Simulation summary

rev-vdW-DF2 gives MoReSn2Se8 [P3m1] a density of 6.971 g/cm3, an average nearest-neighbor distance of 2.655 Å, a lattice parameter along the a axis of 3.563 Å, a cell parameter along the c axis of 24.94 Å and an average of the 3 shortest interatomic distances from the Se site of 2.657 Å. LAK predicts that SrV2As2 [P-3m1, #164] has a mean density of states in a window of roughly ±0.2 eV centred on E_F of 0.425 states/eV per atom. DFT-PBEsol gives Zn2GeSiN4 [Pc, #7] a lattice parameter along the a axis of 5.109 Å, a lattice constant b of 6.331 Å, a cell parameter along the c axis of 5.338 Å, a density of 5.530 g/cm3, an average nearest-neighbor distance of 1.845 Å and a β angle of the conventional unit cell of 90.02 deg. DFT-PBE gives rock-salt NaF [Fm-3m] a volume of 13.1 Å3/atom. In experiments on NaF (Fm-3m), the volume is 12.44 Å³/atom (303 K, diffraction). DFT (LDA) gives Co5N8 [F-43m, #216] (at the lattice parameters of Co5O8) a net magnetic moment μ of 0.03 μ_B/atom. DFT-PBEsol predicts that Fe3CoMnNi [P4mm] (on the lattice of Fe3CoPdNi) has a mean density of states in a window of roughly ±0.2 eV centred on E_F of 1.244 states/eV per atom, a spin polarisation of the electronic states near the Fermi level of -3.10 % and a maximum local spin moment of 2.710 μB. DFT-PBEsol predicts that Sc3BiO6 [R3, #146] (uniaxially strained by +1% along [0001]) has a lattice parameter along the a axis of 5.486 Å, a cell parameter along the c axis of 14.50 Å, a density of 5.800 g/cm3, an average nearest-neighbor distance of 2.092 Å, a shortest bond length from Sc to its first coordination sphere of 2.038 Å and a longest Sc–X distance (X = first-shell neighbor) of 2.203 Å. DFT (LDA) predicts that ReMoO6 [P4/mmm, #123] ((001) biaxial strain, ε = -2%) has a mean density of states in a window of roughly ±0.2 eV centred on E_F of 0.146 states/eV per atom, an energy relative to the unstrained structure of 25.31 meV/atom and an average in-plane stress (tensile positive) of -16.11 GPa. DFT-r2SCAN gives HfTi3N4 [R-3m, #166] (ε = +2% along [0001], all other strain components zero) an average nearest-neighbor distance of 2.164 Å, a shortest bond length from Ti to its first coordination sphere of 2.148 Å and a longest Ti–X distance (X = first-shell neighbor) of 2.176 Å. PET-OMat-S (machine-learned potential) gives TiMn5Sn2 [Amm2] (+1.5% biaxial strain in the (100) plane) a volume of 15.0 Å3/atom. DFT-PBE predicts that WMoO6 [Amm2, #38] ([010]–[001] shear strain: +2.25%) has an energy relative to the unstrained structure of 0.821 meV/atom and a τ of 0.806 GPa. DFT-PBEsol gives ZrTaNb2N4 [Pmm2] (-2% biaxial strain in the (001) plane) a volume of 10.5 Å3/atom. AM05 predicts that B2 NiAl [Pm-3m, #221] has a mean density of states in a window of roughly ±0.2 eV centred on E_F of 0.426 states/eV per atom. DFT-PBE gives B2 WMo [Pm-3m, #221] (+1.5% (001) biaxial strain, out-of-plane dimension fixed) an average nearest-neighbor distance of 2.772 Å, a shortest bond length from W to its first coordination sphere of 2.772 Å and a longest W–X distance (X = first-shell neighbor) of 2.772 Å. GW (G0W0@PBEsol) gives rutile TiO2 ((001) biaxial strain, ε = +1.2%) a calculated lowest direct bandgap of 3.317 eV. Experimentally, unstrained TiO2 (rutile, P42/mnm) has a smallest direct gap of 3.2 eV. DFT-PBEsol predicts that HfZrO4 [P-4m2, #115] (ε = -3% along [001], all other strain components zero) (remark: without LO-TO splitting) has a maximum zone-center phonon frequency (no LO-TO splitting) of 695 cm⁻¹. DFT-r2SCAN predicts that Pt2Si [I4/mmm, #139] (pressure: 10 GPa) has a mean density of states in a window of roughly ±0.2 eV centred on E_F of 0.236 states/eV per atom and an average Fermi velocity of 10.94 10⁵ m/s. DFT-r2SCAN gives TaNbCN [R3m, #160] ((10-10) biaxial strain, ε = +2%) a mean density of states in a window of roughly ±0.2 eV centred on E_F of 0.271 states/eV per atom and an average Fermi velocity of 8.105 10⁵ m/s. SevenNet-0 (machine-learned potential) gives h-MgO [P63/mmc] (at 4 GPa) (remark: without LO-TO splitting) a maximum zone-center phonon frequency (no LO-TO splitting) of 528 cm⁻¹. As measured, MgO (rocksalt, Fm-3m) at ambient pressure has a highest zone-centre phonon of 396 cm⁻¹ (single crystal, 300 K, infrared spectroscopic ellipsometry). DFT-PBEsol predicts that BaSrZr2O6 [Amm2, #38] (uniaxially strained by +1.2% along [001]) has a lattice parameter along the a axis of 8.285 Å, a lattice constant b of 5.848 Å, a cell parameter along the c axis of 5.965 Å, a density of 5.784 g/cm3, an average nearest-neighbor distance of 2.197 Å and a shortest bond length from Zr to its first coordination sphere of 2.052 Å. DFT-PBEsol predicts that HfZrTi2Si4 [Pm, #6] (uniaxially strained by +3% along [010]) has a lattice parameter along the a axis of 5.101 Å, a lattice constant b of 3.807 Å, a cell parameter along the c axis of 6.618 Å, a density of 6.172 g/cm3, an average nearest-neighbor distance of 2.546 Å and a shortest bond length from Si to its first coordination sphere of 2.451 Å. BLYP predicts that CoNiAl2 [Pmn2_1, #31] (at the lattice parameters of CoNiSi2) has a mean density of states in a window of roughly ±0.2 eV centred on E_F of 0.675 states/eV per atom and a maximum local spin moment of 0.000 μB. DFT-PBE predicts that Ge3Si [P-4m2] (+1.5% uniaxial strain along [100]) has a volume of 23.2 Å3/atom. vdW-DF-cx gives Cd5Zn3SSe7 [R3m, #160] ((0001) biaxial strain, ε = -3.6%) a calculated lowest direct bandgap of 0.510 eV. DFT-PBE gives BaLa3Sb3S [P-6m2, #187] a volume of 40.1 Å3/atom. PET-OMat-S (machine-learned potential) gives SnCdSTe [R3m, #160] a lowest Γ-point phonon frequency excluding acoustic modes (imaginary reported as negative) of 58.16 cm⁻¹. WC predicts that WSbCl [P-6m2] has a mean density of states in a window of roughly ±0.2 eV centred on E_F of 0.743 states/eV per atom. PET-MAD-S 1.6 (machine-learned potential) gives WMoO4 [P-421m] a c44 of 125.5 GPa and a VRH Poisson's ratio of 0.279. PBE+rVV10L gives NbZrTi2Si4 [Pmmm] a mean density of states in a window of roughly ±0.2 eV centred on E_F of 0.541 states/eV per atom. DFT-PBEsol predicts that MgCuZnO3 [P3m1] has a mean density of states in a window of roughly ±0.2 eV centred on E_F of 0.528 states/eV per atom, a spin polarisation of the electronic states near the Fermi level of -35.62 %, an isotropic shear modulus μ (Hill approximation) of 34.19 GPa, a polycrystalline Young's modulus (Hill) of 94.70 GPa, a c11 of 211.0 GPa and a c12 of 118.3 GPa. DFT-PBEsol predicts that Au2As [Fd-3m] has a density of 13.78 g/cm3, an average nearest-neighbor distance of 2.869 Å, a lattice parameter along the a axis of 7.674 Å and an average of the 16 shortest interatomic distances from the As site of 3.217 Å. MACE-MPA-0 (machine-learned potential) predicts that DyTlSeTe [R3m, #160] has a c44 of 20.32 GPa, a VRH Poisson's ratio of 0.248, an aggregate compressional wave velocity V_P of 2.833 km s⁻¹, a polycrystalline shear wave velocity of 1.641 km s⁻¹ and an elastic Debye temperature θ_D of 169.8 K.